DFT results

Calculations on CaZn2 (Imma, orthorhombic) with r²SCAN+D4 yield a formation enthalpy of -0.3 eV/atom. As measured, it has a formation enthalpy of -22.5 kcal/mol (298 K). Calculations on B11 TiAu with r2SCAN yield a formation enthalpy of -0.5 eV/atom. With revPBE+D3, we obtain for Na3MoO4Cl (P4/nmm) (remark: D3 may have made this false) a formation enthalpy of -2.0 eV/atom. Calculations on perovskite SmScO3 with optB88-vdW yield a formation enthalpy of -3.8 eV/atom. With PBE, we obtain for Li2In2SiS6 (Cc, monoclinic) a formation enthalpy of -0.9 eV/atom. With optB88-vdW, we obtain for Zr2InC MAX phase (P6_3/mmc, hexagonal) a formation enthalpy of -0.8 eV/atom. Calculations on Heusler Ni2MnSn (Fm-3m) with PBE+D3 yield a formation enthalpy of -0.2 eV/atom. When Ni2MnSn (Fm-3m) is measured, the formation enthalpy is -118.8 kJ/mol (298 K, direct reaction calorimetry). With RPA, we obtain for Pt2B (P63/mmc) (on the r2SCAN structure) a formation enthalpy of -0.2 eV/atom. Calculations on FeSi2 (Cmce) with vdW-DF3-opt2 yield a formation enthalpy of -0.5 eV/atom. When it is measured, the formation enthalpy is -81.17 kJ/mol. With HSE06, we obtain for perovskite GdMnO3 a formation enthalpy of -2.8 eV/atom. With PBE+D3, we obtain for In4Te3 (Pnnm, orthorhombic) a formation enthalpy of -0.3 eV/atom. When In4Te3 (Pnnm) is measured, the formation enthalpy is -235.5 kJ/mol, or -0.3487 eV/atom (powder, 298.15 K, bomb calorimetry of the reaction with Te to InTe). With optB86b-vdW, we obtain for SrGeO3 (Pm-3m, cubic) a formation enthalpy of -2.4 eV/atom. With r²SCAN, corrected for spin-orbit coupling, we obtain for chalcostibite CuSbS2 a formation enthalpy of -0.3 eV/atom. Experimentally, CuSbS2 (Pnma) has a formation enthalpy of -127 kJ/mol (at 298 K, by electromotive force measurements). With PET-OMATPES (a learned potential that was trained on r²SCAN), at its own relaxed structure and not DFT's, we obtain for Sc5Ge3 (P63/mcm) a formation enthalpy of -0.9 eV/atom. With vdW-DF2, we obtain for NbN (Fm-3m, cubic) a formation enthalpy of -0.9 eV/atom. Experiment gives NbN (phase not stated) a formation enthalpy of -59 kcal/mol (298 K). With MACE-MPA-0 (a learned potential that was trained on PBE), at its own relaxed structure and not DFT's, we obtain for inverse Heusler Fe2CoSi a formation enthalpy of -0.3 eV/atom. With SCAN, we obtain for wulfenite (PbMoO4) a formation enthalpy of -1.9 eV/atom. In experiments on PbMoO4 (I41/a), the formation enthalpy is -1051.9 kJ/mol, or -1.817 eV/atom (wulfenite, 298.15 K). Calculations on FeGa3 (P4_2/mnm, tetragonal) with OFR2 yield a formation enthalpy of -0.2 eV/atom. In experiments on it, the formation enthalpy is -99.2 kJ/mol (powder, 298 K, direct synthesis calorimetry). Calculations on Bi7O5F11 (C2) with optB88-vdW yield a formation enthalpy of -2.2 eV/atom. Calculations on Heusler Mn2VAl with PBE+D3 yield a formation enthalpy of -0.3 eV/atom. Calculations on tetragonal Mn2Sb (P4/nmm) with PBEsol yield a formation enthalpy of 0.1 eV/atom. In experiments on it, the formation enthalpy is -27.6 kJ/mol, or -0.09535 eV/atom (powder, 298 K, high-temperature direct synthesis calorimetry). Calculations on L12 TmPt3 with PBEsol yield a formation enthalpy of -1.1 eV/atom. Experiment gives TmPt3 (Pm-3m) a formation enthalpy of -364.4 kJ/mol, or -0.9442 eV/atom (powder, direct synthesis calorimetry). Calculations on Fe2As (P4/nmm) with revPBE yield a formation enthalpy of 0.0 eV/atom. Calculations on BaSn5 (P6/mmm) with rev-vdW-DF2 yield a formation enthalpy of -0.4 eV/atom. With PBE, we obtain for Lu5Sn3 (P6_3/mcm, hexagonal) a formation enthalpy of -0.6 eV/atom. With OFR2, we obtain for CaCl2-type CaBr2 a formation enthalpy of -2.1 eV/atom. When it is measured, the formation enthalpy is -161.3 kcal/mol. With r²SCANh, we obtain for β-LiAl (Fd-3m, cubic) a formation enthalpy of -0.2 eV/atom. In the lab, it shows a formation enthalpy of -48.1 kJ/mol (298 K). With BLYP, we obtain for LiOH (P4/nmm) a formation enthalpy of -1.6 eV/atom. In the lab, it shows a formation enthalpy of -484.9 kJ/mol (tetragonal, 298 K). With optB86b-vdW, we obtain for chalcopyrite CuInS2 (I-42d) a formation enthalpy of -0.5 eV/atom. Measurements on CuInS2 (I-42d) find a formation enthalpy of -221.7 kJ/mol. With RPBE, we obtain for α-Al2O3 a formation enthalpy of -2.8 eV/atom. Measurements on it find a formation enthalpy of -1675.7 kJ/mol (rhombohedral, 298 K). Calculations on TiOCl (Pmmn) with r2SCAN yield a formation enthalpy of -2.6 eV/atom. As measured, TiOCl (Pmmn) has a formation enthalpy of -180 kcal/mol (298 K). With r²SCAN0, we obtain for alpha-B6O a formation enthalpy of -0.8 eV/atom.